DFT results

Formula  Symmetry  Case  Functional  Remark  Result  experimental value
Li₃VTe₄  P-43m  -  HSE06 hybrid DFT  -  average electron effective mass 1.93 m_0  -
Ti₅WFe₄  P4/mmm  at 4 GPa  r2SCAN meta-GGA  -  volume per atom 13.1 Å3/atom  -
Ag₂HgSiS₃Se  Cm  -  BEEF-vdW  -  average electron effective mass 0.13 m_0  -
TaNbMn₂Ni₄  P4/mmm  -0.5% uniaxial strain along [001]  DFT (PBEsol)  -  volume per atom 12.2 Å3/atom  -
FePd4Ni4  C2/m  +1% biaxial strain in the (100) plane  r2SCAN meta-GGA  -  volume per atom 13.0 Å3/atom  -
Hf2Rh  I4/mmm  -  SevenNet-0 (machine-learned potential)  -  formation energy from the elements -0.63 eV/atom  Hf2Rh (Fd-3m): formation enthalpy = -0.693 eV per atom (give or take 0.016)
Ti₆O  P-31c  +3.6% biaxial strain in the (10-10) plane  TM  -  electronic density of states near the Fermi level (within about 0.4 eV) 0.905 states/eV per atom  -
Sc5IrIn4  P4/mmm  +1% biaxial strain in the (001) plane, other dimensions held  SCAN+rVV10  -  electronic density of states near the Fermi level (within about 0.2 eV) 0.743 states/eV per atom  -
Cs4NaLiB2P4  Cm  -  SevenNet-l3i5 (machine-learned potential)  -  VRH shear modulus G 6.15 GPa; aggregate Young's modulus Y (VRH) 15.37 GPa; ν (Hill average) 0.250; longitudinal wave speed cL in a polycrystal 2.462 km/s; shear sound speed (polycrystalline) 1.421 km/s; Debye temperature from elastic constants 147.7 K  -
CoAu₃  I4/mmm  -  HSE06 hybrid DFT  not the ground state  theoretical VBM–CBM gap 0.00 eV  -
NaCd₂InSe₄  I-42m  -  DFT (PBEsol)  -  volume per atom 29.2 Å3/atom  -
ordered Ta₁.₅Nb₀.₅O₅  Cm  at 4 GPa  GLLB-SC  doubtful  harmonic average of the effective mass of holes over crystal directions 2.188 m_0  -